Calculated properties

* TiMoIr₃Co₃ intermetallic (space group P4̄m2, #115), under biaxial strain of +2% in the (001) plane: LAK volume 13.6 Å³/atom
* cubic spinel AgIn₅S₈ (space group F4̄3m, #216), under biaxial strain of +2% in the (001) plane: PW91 volume 24.3 Å³/atom
* Ga₂SeS (space group P3m1, #156), ε_biax = -4.5% in the (0001) plane, all other strains zero: HSE06@PBE theoretical band gap 2.05 eV
* barium titanium niobium oxide Ba₂TiNbO₆ (space group P4/mmm, #123): PBE (remark: doubtful: it includes the strain energy of another functional's geometry) formation energy -2.97 eV/atom
* lithium lead oxide Li₈PbO₆ (space group R3̄, #148): WC volume 9.5 Å³/atom [expt.: volume 9.24 Å³/atom (diffraction)]
* vanadium niobium oxide VNbO₄ (space group Pc, #7), under biaxial strain of +0.8% in the (001) plane: r2SCAN density of states within about 0.4 eV of the Fermi level 0.236 states/eV per atom, spin polarisation near the Fermi level 90.66 %, largest spin moment on one atom 1.729 μB
* Sn₃Si₃N₈ (space group Pm, #6), under biaxial strain of +2.4% in the (010) plane: r2SCAN electron effective mass 0.29 m_e
* KMnH3 (space group Pm-3m), on the lattice of RbMnH3: PBEsol bulk modulus 34 GPa
* Rb₂AgSbBr₆ (space group Fm3̄m, #225): HSE06@PBE theoretical smallest direct gap 2.716 eV
* strontium zirconium ruthenium oxide Sr₂ZrRuO₆ (space group P4/mmm, #123): rSCAN (remark: not the ground state) magnetic moment 0.20 μB/atom
* CdMn2SiO6 (space group P-3m1): optB88-vdW (remark: not the ground state) magnetic moment 0.80 μB/atom
* SiC2 (space group P-3m1), +1% biaxial strain in the (0001) plane: PBEsol lowest optical phonon at the zone centre (negative if imaginary) 199.1 cm⁻¹
* barium strontium zirconium oxide BaSrZr₂O₆ (space group Fm3̄m, #225): PBE volume 14.9 Å³/atom
* InAlPAs (space group Pmm2), -4.5% biaxial strain in the (001) plane: HSE06@PBE theoretical smallest direct gap 1.878 eV
* Ta5NbSb2 (space group P-4m2), +2% biaxial strain in the (001) plane, other dimensions held: LAK theoretical band gap 0.00 eV
* HfSn₂GeO₈ (space group Pmmm, #47), under biaxial strain of -0.8% in the (100) plane: MACE-MPA-0 (machine-learned potential) volume 11.8 Å³/atom
* titanium platinum silicide Ti₃PtSi₄ (space group Pm, #6), under biaxial strain of +0.8% in the (001) plane: PBEsol volume 14.6 Å³/atom
* Fe4CoNi3 (space group I4/mmm): SevenNet-0 (machine-learned potential) lowest optical phonon at the zone centre (negative if imaginary) 89.67 cm⁻¹
* La2HfGeO7 (space group Cm), at 5 GPa: PBE volume 13.2 Å³/atom
* Ni₂GeSi (space group Pmc2₁, #26), +6.75% shear, axes [010] and [001]: PET-MAD-S 1.6 (machine-learned potential) energy relative to the unstrained cell 22.48 meV/atom, shear stress 8.326 GPa
* Bi (space group P4/nmm, #129): PBE density of states within about 0.4 eV of the Fermi level 0.564 states/eV per atom
* Al₆N₃PAs₂ (space group Cm, #8), -3% [001] uniaxial strain: PET-OMAD-S (machine-learned potential) energy relative to the unstrained cell 5.558 meV/atom, uniaxial stress, positive in tension -3.804 GPa
* Nb₃VCN₃ (space group Pmm2, #25), -2% [010] uniaxial strain: PBE lattice constant a 3.099 Å, lattice constant b 4.287 Å, lattice constant c 6.240 Å, density 7.685 g/cm³, mean distance to the nearest neighbour 2.117 Å, shortest distance from Nb to its first shell of neighbours 2.143 Å
* MnFeCo₃Pd₃ intermetallic (space group P4mm, #99), under biaxial strain of -0.8% in the (001) plane: PBE volume 13.2 Å³/atom
* Ta₂NbCN₂ (space group Pm, #6), +0.75% [010] uniaxial strain: r2SCAN volume 11.8 Å³/atom
* CsCl-type AuLi: rVV10 density of states within about 0.2 eV of the Fermi level 0.233 states/eV per atom, shear modulus (Hill average) 12.57 GPa, Young's modulus (Hill average) 35.07 GPa, elastic constant C11 57.82 GPa, elastic constant C12 54.47 GPa, elastic constant C44 34.28 GPa
* tin strontium zirconium oxide SnSrZr₂O₆ (space group Amm2, #38): MACE-MPA-0 (machine-learned potential) volume 15.0 Å³/atom
* Ni (space group Fm-3m): PBE density of states within about 0.2 eV of the Fermi level 1.673 states/eV per atom, mean Fermi velocity 2.822 10⁵ m/s, spin polarisation near the Fermi level -78.99 %, shear modulus (Hill average) 96.21 GPa, Young's modulus (Hill average) 249.0 GPa, elastic constant C11 281.8 GPa [expt.: shear modulus 76 GPa (fcc), Young's modulus 207 GPa, C11 246.5 GPa (cubic, single crystal, 298 K)]
* Pb₃SiO (space group Pm3̄m, #221): PBE (remark: doubtful) density of states within about 0.2 eV of the Fermi level 0.236 states/eV per atom
* cadmium tin oxide CdSnO₃ (space group C2/m, #12): LDA electron effective mass 0.19 m_e
* Li₂ScTa intermetallic (space group Pmm2, #25), -0.75% [100] uniaxial strain: LDA longest distance from Ta to its first shell of neighbours 3.088 Å, mean transverse strain 0.204 %
* wurtzite BAs (space group P6₃mc, #186): HSE06 theoretical smallest direct gap 3.043 eV [expt.: BAs (F-43m): smallest direct gap 4.12 eV (298 K, ellipsometry)]